When CoN6W3 (Cm, no. 8) is calculated with DFT (r2SCAN), the cell volume per atom is 10.6 Å^3/atom. When AsCs3O3 (P2_13, no. 198) is calculated with r2SCAN+rVV10, the cell volume per atom is 25.2 Å^3/atom. We ran r2SCAN+rVV10 on Sc2Te3 (C2/m) (no spin) and found that its cell volume per atom is 29.8 Å^3/atom. In experiments on Sc2Te3 (Fddd), the volume is 29.41 Å³/atom (298 K, diffraction). We ran DFT (r2SCAN) on Ca4Re25 (I-43m, no. 217) and found that its cell volume per atom is 15.9 Å^3/atom.